Compound; Space group; System; Theory; Remark; Result; observed
InGa5N3As3; Pmm2; -; MS1; -; V/N 17.4 A^3/atom; -
NbZrP₂; P-6m2; at 5 GPa; DFT-PBEsol; -; V/N 16.3 A^3/atom; -
AlNi₄Nd₂Si₃; P-4m2; -; DFT-PBEsol; -; V/N 15.3 A^3/atom; -
chalcopyrite copper aluminium disulphide; -; -; PBEsol+D3(BJ); -; theoretical E_g 1.67 eV; band gap 3.5 eV (chalcopyrite, direct)
HgCsBr₃; Pm-3m; -; DFT-PBEsol; -; formation enthalpy -1.15 eV/atom; -
Ta2Ni3; P4/nmm; -; DFT-PBEsol; -; density of states within about 0.2 eV of the Fermi energy 0.495 states/eV per atom; -
UPO; P4/nmm; -; PBEsol+U; -; maximum local spin moment 2.177 μ_B; -
Pb3CdSe4; P4/mmm; -; DFT-PBEsol; -; lowest optical phonon frequency at Γ (imaginary shown as negative) -36.24 cm⁻¹; -
Ga₂Ir₂La; I4/mmm; -; optB86b-vdW; doubtful: it includes the strain energy of another functional's geometry; formation enthalpy -0.73 eV/atom; -
Lu₆TeO₁₂; R-3; on the lattice of Sc6TeO12; DFT-HSE06; -; theoretical smallest direct gap 5.218 eV; -
ordered GeSe₀.₂₅Te₀.₇₅; Pm; at 6 GPa; DFT-r2SCAN; -; V/N 23.7 A^3/atom; -
CuRh₂Ge; Fm-3m; -; DFT-HSE06; -; formation enthalpy -0.56 eV/atom; -
bromoform (CHBr₃); P6₃; -; MVS; -; electron band mass 1.51 mₑ; -
C4N5O3; P-1; at 4.5 GPa; HSE06+D3(BJ); -; V/N 10.1 A^3/atom; -
RuTa₇; I4/mmm; -; DFT-HSE06; -; "elastic constant C33 313.2 GPa; elastic constant C44 62.30 GPa; isotropic Poisson ratio (VRH) 0.359; longitudinal wave velocity of the polycrystalline aggregate 4.364 km/s; shear sound speed (polycrystalline) 2.045 km/s; Debye temperature Θ_D from the average sound velocity 264.9 K"; -
Na₃LaTe₃; R-3; -; rev-vdW-DF2; -; theoretical E_g 2.19 eV; -
Mg5Ni3O8; R-3m; spins up-up-down; B3LYP; -; "maximum local spin moment 1.675 μ_B; total energy relative to the ferromagnetically initialised calculation 8.367 meV per Ni atom"; -
Ru₃WNbTi; P4mm; -; WC; -; density of states within about 0.2 eV of the Fermi energy 0.894 states/eV per atom; -
monoclinic zirconium(IV) oxide; -; -; MN15; -; theoretical smallest direct gap 7.105 eV; smallest direct gap 5.3 eV (monoclinic, electron energy loss spectroscopy)
rock-salt burnt lime; Fm-3m; +2.4% uniaxial strain along [110]; TM; -; V/N 14.1 A^3/atom; unstrained CaO (Fm-3m): volume 13.91 Å³/atom (diffraction)
ReSTe; F-43m; -; revM06; -; theoretical E_g 1.87 eV; -
NiCo₄Ir; P3m1; -; DFT-r2SCAN; -; "density of states within about 0.2 eV of the Fermi energy 0.836 states/eV per atom; spin polarization near the Fermi level -53.78 %; maximum local spin moment 2.034 μ_B"; -
Ni4GeSi; P4/mmm; -; DFT (LDA); doubtful: it includes the strain energy of another functional's geometry; formation enthalpy -0.33 eV/atom; -
AgRbC₂N₂; R-3m; -; PET-MAD-S 1.6 (machine-learned potential); -; lowest optical phonon frequency at Γ (imaginary shown as negative) 39.92 cm⁻¹; -